According to DFT (PBE), wurtzite GaN (P63mc) (+3.6% biaxial strain in the (11-20) plane, other dimensions held) has a strain energy of 39.14 meV atom⁻¹ and a mean in-plane normal stress in the tension-positive convention of 13.36 GPa.

At the RPBE level, ordered Ge₀.₃Si₀.₇ (R3m, rhombohedral) (remark: doubtful: it includes the strain energy of another functional's geometry) shows a formation enthalpy of 0.04 eV per atom.

According to rSCAN, rhombohedral BiFeO3 (R3c) (+1% uniaxial strain along [0001]) (remark: not the ground state) has an average volume per atom of 12.7 Å³/atom. As measured, unstrained BiFeO3 (R3c) has a volume of 12.40 Å³/atom (10 K, diffraction).

At the PBE+D3(BJ) level, Ta₂W₂S₅Se₃ (Cm, monoclinic) (+3% biaxial strain in the (100) plane) shows an average volume per atom of 20.1 Å³/atom.

At the LAK level, a freestanding sheet of BiSbBr₆ shows an ionization potential of 6.91 eV.

According to DFT (PBEsol), Mn2STe (R-3m) (+2.4% uniaxial strain along [0001]) has an average lateral strain of -0.461 %.

According to DFT (r2SCAN), auricupride (AuCu₃) has an average volume per atom of 13.0 Å³/atom. Measurements on it find a volume of 13.08 Å³/atom (diffraction).

At the DFT (PBE) level, MnFeCo₃Pd₃ (P4mm, tetragonal) shows a near-Fermi-level density of states (DOS, window half-width ≈ 0.2 eV) of 0.941 states/eV per atom, a spin polarization near E_F of -65.32 % and a maximum spin magnetic moment on a single atom of 3.704 μB.

At the PW91 level, ZnCu (P4mm, tetragonal) (remark: doubtful) shows a near-Fermi-level density of states (DOS, window half-width ≈ 0.2 eV) of 0.237 states/eV per atom.

According to DFT (PBEsol), ordered IrGe₀.₅Si₀.₅ (Pmn2₁, orthorhombic) has a largest Ge–ligand distance in the first coordination shell of 2.808 Å.

According to DFT (PBE), DyMn12B6 (R-3m) has a formation enthalpy of -0.27 eV per atom.

According to LAK, GeZn₂PSb (P4mm, tetragonal) (at 6 GPa) has a near-Fermi-level density of states (DOS, window half-width ≈ 0.2 eV) of 0.322 states/eV per atom.

According to DFT (PBEsol), V₂CP (P6₃/mmc, hexagonal) (on the lattice of Nb2CP) has a computed electronic band gap of 0.00 eV.

According to DFT (PBE), Li₂Br₃ (R3̄c, rhombohedral) (at 4 GPa) has a computed electronic band gap of 0.00 eV.

According to DFT (PBE), Fe2Rh3Ge3 (Pbam) has a magnetic moment of 0.00 Bohr magnetons per atom.

At the DFT (PBE) level, elemental antimony (Sb) (Pm3̄m, cubic) shows an average band velocity magnitude at E_F of 15.98 10⁵ m/s.